r2SCAN predicts that tetragonal LuHO (lutetium oxyhydride) [P4/nmm] (species: H2O) has an exothermicity of the H2O uptake reaction of 2.03 eV per molecule and a gravimetric H2O uptake in the first step of 4.7 %.

r2SCAN predicts that A-type yttria has a volume per atom of 14 Å³ per atom. When Y2O3 (Ia-3) is measured, the volume is 14.87 Å³/atom (diffraction).

r2SCAN+U gives monoclinic F6LuMn [C2/c] a density of 3.50 g/cc and an E_hull (compound itself excluded from the hull) of 87 meV per atom.

PBE gives monoclinic NiP2 (nickel diphosphide) [P21/c] a density of 4.87 g/cc, an E_hull (compound itself excluded from the hull) of 2 meV per atom, an energy of cohesion of 4.31 eV/atom and a density of states at the Fermi level of 0.10 per eV per atom. In experiments on NiP2 (C2/c), the density is 4.62 g/cm³.

HSE06 gives orthorhombic AlFO4S [Pnma] a formation energy of -2.3 eV/atom.

r2SCAN+U predicts that orthorhombic Ca2CrO3 [Immm] has a calculated E_gap of 1.7 eV.

r2SCAN predicts that NaCl-type lanthanum antimonide has a formation energy of -1.5 eV/atom. Measurements on LaSb (Fm-3m) find a formation enthalpy of -70.8 kcal/mol (NaCl type).

r2SCAN predicts that Li6BN3 [R-3m] has a formation energy of -0.7 eV/atom.

r2SCAN+D4 predicts that trigonal AsGe2SbTe5 [P3m1] has a calculated minimum vertical gap of the isolated monolayer minus its band gap of 0.08 eV, a monolayer ionization potential of 4.75 eV, a vacuum level offset ΔE_vac between the two sides of an isolated layer of 0.04 eV, a calculated Eg(monolayer) − Eg(bulk) of 0.27 eV and a net magnetic moment per unit area of a freestanding monolayer of 0 μB per nm².

r2SCAN gives cubic Cs3Bi (caesium bismuthide) [Fm-3m] an electronic part of the relative permittivity at the r²SCAN level of 7.14.

r2SCAN+U predicts that Li2NiPdF6 [I4/mmm] has a density of 3.49 g/cc and an E_hull (compound itself excluded from the hull) of 192 meV per atom.

HSEsol gives tetragonal BaI4Sr [I41/amd] a calculated direct gap Eg^dir of 3.99 eV, a calculated fundamental gap including spin–orbit effects of 3.94 eV, a density of 4.66 g/cc and an E_hull (compound itself excluded from the hull) of 28 meV per atom.

r2SCAN predicts that Pd2Cu2Au [P4/nmm] has a total magnetic moment per atom of 0.0 μB/atom.

r2SCAN predicts that hexagonal Ga2Ho3Mg3Rh [P-62m] has a formation energy of -0.6 eV/atom.

r2SCAN predicts that tetragonal AgGaTe2 (silver gallium telluride) [P41212] has a calculated direct gap Eg^dir of 0.81 eV. Experimentally, AgGaTe2 (chalcopyrite, I-42d) has a band gap of 1.32 eV (300 K).

r2SCAN with independent particles and HSE06's gap, at long wavelengths gives monoclinic K2Cr4O13 (potassium tetrachromate) [C2] (gap: HSE06, wavelength: 589, thickness: 500) a long-wavelength refractive index (IPA) of 1.91 and an independent-particle birefringence Δn in the long-wavelength limit of 0.101.

HSE06 predicts that elpasolite Cs2F6LuNa has a calculated direct gap Eg^dir of 9.17 eV.

r2SCAN predicts that SrCo5Si3 [Cmcm] (no spin) has a density of 6.27 g/cc, an energy of cohesion of 4.59 eV/atom and a density of states at the Fermi level of 0.93 per eV per atom.

r2SCAN gives hexagonal BeHfOs [P-62m] a density of 13.85 g/cc, an E_hull (compound itself excluded from the hull) of 380 meV per atom, an energy of cohesion of 6.36 eV/atom and a density of states at the Fermi level of 0.70 per eV per atom.

r2SCAN+U gives monoclinic Fe3Li4NiO8 [C2/m] a volume per atom of 9 Å³ per atom.

PBE gives cubic Au7K8 [Pm-3m] a density of 5.39 g/cc, an E_hull (compound itself excluded from the hull) of 21 meV per atom, an energy of cohesion of 2.16 eV/atom and a density of states at the Fermi level of 0.29 per eV per atom.

r2SCAN+U predicts that triclinic F8NiV [P-1] has a volume per atom of 14 Å³ per atom.

r2SCAN gives orthorhombic Ge5Rh8Sr5 [Amm2] (non-spin-polarized) a formation energy of -0.6 eV/atom.

r2SCAN gives hexagonal CuInLu [P-62m] a density of 9.87 g/cc, an E_hull (compound itself excluded from the hull) of -42 meV per atom, an energy of cohesion of 4.00 eV/atom and a density of states at the Fermi level of 0.32 per eV per atom.